First-principles data

Q: What does r2SCAN+U give for orthorhombic CaNiO$_{3}$ in No. 62 (spin-unpolarized)?
A: The volume per atom is 10.1 Å^3/atom.

Q: What does r2SCAN+rVV10 give for orthorhombic MgZr$_{2}$N in No. 63?
A: The volume per atom is 17.4 Å^3/atom.

Q: What does HSE06 hybrid DFT give for LiFeF4 in Cmmm?
A: The volume per atom is 11.1 Å^3/atom.

Q: What does r2SCAN+D4 give for monoclinic Li$_{5}$BiI$_{4}$ in No. 11?
A: The volume per atom is 31.8 Å^3/atom.

Task: estimate the r2SCAN+rVV10 result for monoclinic potassium hexabromorhenate in No. 14.
Answer: volume per atom 30.4 Å^3/atom
Measurements on K2ReBr6 (Fm-3m) find a volume of 31.65 Å³/atom (diffraction).

Q: What does r2SCAN+U give for trigonal CdMnO$_{2}$ in No. 156?
A: The volume per atom is 14.8 Å^3/atom.

Q: What does r2SCAN+D4 give for AlBr3 in P21/c?
A: The volume per atom is 33.2 Å^3/atom.
In experiments on AlBr3 (P21/c), the volume is 33.86 Å³/atom (diffraction).

Task: estimate the DFT (PBE) result for Na2TiS3 in C2/m.
Answer: volume per atom 19.9 Å^3/atom